{"formula": "CuSO4", "sg": "Pnma", "xc": "r2SCAN+U", "G [GPa]": 34, "Young's modulus E [GPa]": 89}
{"formula": "half-Heusler ZrPdSn", "xc": "r2SCAN", "G [GPa]": 62, "Young's modulus E [GPa]": 160}
{"formula": "beryllium nickel oxide BeNiO3", "sg": "P6_3/mmc", "xc": "r2SCAN+U", "G [GPa]": 58, "Young's modulus E [GPa]": 143}
{"formula": "Cu4Zn3Ga intermetallic", "sg": "Im-3m", "xc": "r2SCAN", "G [GPa]": 40, "Young's modulus E [GPa]": 110}
{"formula": "cesium iron ruthenium oxide Cs4FeRuO6", "sg": "C2", "xc": "r2SCAN+U", "G [GPa]": 19, "Young's modulus E [GPa]": 51}
{"formula": "RhAl3", "sg": "P63/mmc", "xc": "r2SCAN", "G [GPa]": 69, "Young's modulus E [GPa]": 178}
{"formula": "Lu2IrIn intermetallic", "sg": "Fm-3m", "xc": "r2SCAN+rVV10", "G [GPa]": 38, "Young's modulus E [GPa]": 103}
{"formula": "Na2SbAsSe4", "sg": "C2", "xc": "r2SCAN+rVV10", "G [GPa]": 15, "Young's modulus E [GPa]": 37}
{"formula": "lithium thorium arsenide Li2ThAs2", "sg": "P-3m1", "xc": "r2SCAN+rVV10", "G [GPa]": 39, "Young's modulus E [GPa]": 94}
{"formula": "Pb2DyTaO6", "sg": "P21/c", "xc": "r2SCAN", "G [GPa]": 54, "Young's modulus E [GPa]": 138}
{"formula": "lithium iridium molybdenum oxide LiIrMo3O8", "sg": "P6_3mc", "xc": "r2SCAN+U", "G [GPa]": 94, "Young's modulus E [GPa]": 243}
{"formula": "Al2O3", "sg": "C2/m", "xc": "r2SCAN", "G [GPa]": 72, "Young's modulus E [GPa]": 192, "observed": "Al2O3 (R-3c): shear modulus 163.2 GPa (295 K, Voigt-Reuss-Hill average of measured elastic constants); Al2O3 (phase not stated): Young's modulus 370 GPa (ceramic, 96% purity)"}
{"formula": "MoPt2-type CrNi2", "sg": "Immm", "xc": "r2SCAN", "G [GPa]": 104, "Young's modulus E [GPa]": 262}
{"formula": "Al35Si2Sb35", "sg": "P31m", "xc": "r2SCAN+rVV10", "G [GPa]": 30, "Young's modulus E [GPa]": 76}
{"formula": "MgGa3GeN5", "sg": "C222_1", "xc": "r2SCAN", "G [GPa]": 103, "Young's modulus E [GPa]": 261}
{"formula": "Ge4Si5O18", "sg": "C2/c", "xc": "r2SCAN", "G [GPa]": 30, "Young's modulus E [GPa]": 66}
{"formula": "Fe2CoRh", "sg": "P4/mmm", "xc": "r2SCAN", "G [GPa]": 91, "Young's modulus E [GPa]": 237}
{"formula": "TiNi4Be8 intermetallic", "sg": "I4/mmm", "xc": "r2SCAN", "G [GPa]": 51, "Young's modulus E [GPa]": 140}
{"formula": "scandium beryllium boride ScBe2B", "sg": "Cmcm", "xc": "r2SCAN", "G [GPa]": 116, "Young's modulus E [GPa]": 269}
{"formula": "In6MoO12", "sg": "R-3", "xc": "r2SCAN", "G [GPa]": 68, "Young's modulus E [GPa]": 179}
{"formula": "rubidium telluride Rb2Te2", "sg": "Pbam", "xc": "r2SCAN+rVV10", "G [GPa]": 11, "Young's modulus E [GPa]": 26}
{"formula": "Ti3Bi intermetallic", "sg": "Pm-3n", "xc": "r2SCAN", "G [GPa]": 55, "Young's modulus E [GPa]": 141}
{"formula": "SnSiAs2", "sg": "R3m", "xc": "r2SCAN+rVV10", "G [GPa]": 22, "Young's modulus E [GPa]": 55}
{"formula": "gallium rhodium selenide GaRhSe3", "sg": "R3m", "xc": "r2SCAN+rVV10", "G [GPa]": 28, "Young's modulus E [GPa]": 71}
{"formula": "barium copper tantalum oxide Ba2CuTaO6", "sg": "Fm-3m", "xc": "r2SCAN+U", "G [GPa]": 87, "Young's modulus E [GPa]": 218}
{"formula": "Ta4WSb3As", "sg": "Cm", "xc": "r2SCAN+rVV10", "G [GPa]": 72, "Young's modulus E [GPa]": 180}
{"formula": "potassium sodium aluminum oxide K2Na4AlO3", "sg": "P-1", "xc": "r2SCAN", "G [GPa]": 5, "Young's modulus E [GPa]": 11}
{"formula": "bismuth vanadium oxide Bi24V2O41", "sg": "P222", "xc": "r2SCAN", "G [GPa]": 28, "Young's modulus E [GPa]": 73}
{"formula": "BiInSi2Te6", "sg": "R3", "xc": "r2SCAN+rVV10", "G [GPa]": 14, "Young's modulus E [GPa]": 36}
{"formula": "TiV3Mn6Fe8Si6", "sg": "P-3m1", "xc": "r2SCAN", "G [GPa]": 150, "Young's modulus E [GPa]": 367}
{"formula": "RaIn4Se7", "sg": "Pc", "xc": "r2SCAN", "G [GPa]": 10, "Young's modulus E [GPa]": 27}
{"formula": "Na2Sn2Br3Cl3", "sg": "R3", "xc": "r2SCAN+rVV10", "G [GPa]": 4, "Young's modulus E [GPa]": 10}